Computed values

[DFT (PBE)] TiCu, (100) film, about 8 Å thick, with Co for the outermost Cu: theoretical electronic band gap = 0.00 eV
[revPBE] In3PAsSb, (100) film, about 9 Å thick ({100} on the underlying tetragonal axes): theoretical electronic band gap = 0.62 eV
[HSE03] ordered W0.25Mo0.75S0.5Te1.5 (Pm, no. 6): theoretical electronic band gap = 0.95 eV
[PBE+D3(BJ)] Sb2Se2Te (R-3m, no. 166) (remark: doubtful: the gap is so narrow that the bands may be crossed or inverted): theoretical electronic band gap = 0.14 eV
[HSEsol] ordered GeS0.5Se0.5 (010) (Cm, no. 8), 9.6 Å thick film: theoretical electronic band gap = 0.95 eV; vs measured: bulk GeS0.5Se0.5 (alloy, Pnma): band gap = 1.28 eV (optical absorption)
[DFT (PBE)] CdO (Fm-3m), (110) surface, 11.8 Å film: theoretical electronic band gap = 0.00 eV; vs measured: bulk CdO (Fm-3m): optical gap = 2.1 eV (mostly optical data, may exceed electronic gap)
[HSE06@PBE] BiSb3Se2TeS3 (Cm, no. 8): theoretical electronic band gap = 0.41 eV
[r2SCAN meta-GGA] orthorhombic Cu2GeSe3 (Imm2), (100) surface, 8.1 Å film: theoretical electronic band gap = 0.00 eV; vs measured: bulk Cu2GeSe3 (Imm2): band gap = 0.78 eV